Formula  Space group  System  experimental value  Functional  Remark  Atomic volume [Å³/atom]
PbBi3Fe3TiO12  R3  -  -  DFT (r2SCAN)  -  12.6
Mn6B2Si  Immm  -  -  DFT (PBEsol)  -  9.3
BaLuP2O8  P-3m1  -1% biaxial strain in the (0001) plane  -  HSE03+SOC  -  15.7
Cs4Li3AgTi2Te8  C2  biaxial ε∥ = -2%, (001) plane  -  DFT (PBEsol)  -  34.2
D8m W5Si3  -  biaxial ε∥ = -0.8%, (110) plane  -  DFT (PBEsol)  -  14.0
Pb4SnSTe4  I4/mmm  -2.4% [001] uniaxial strain  -  PET-OMAD-S (machine-learned potential)  -  31.0
Cd2WNbN4  P-6m2  at 7.5 GPa  -  DFT (PBEsol)  -  11.2
C30H15IN9  P1  at 2 GPa  C30H15IN9 (P1) at ambient pressure: volume = 12.48 Å³/atom (293 K, diffraction)  r2SCAN+D3(BJ)  doubtful: the cell isn't fully relaxed  10.5
NbSeS  P3m1  -  -  rev-vdW-DF2  -  20.2
In2AsPS6  Pmmn  -  -  hybrid DFT (HSE06)  -  26.7
CaPdP  P63/mmc  -2% biaxial strain in the (10-10) plane  -  DFT (r2SCAN)  -  19.5
Rh  Fm-3m  biaxial ε∥ = -1%, (110) plane  unstrained Rh (Fm-3m): volume = 13.75 Å³/atom (diffraction)  MEAM (force field)  -  13.5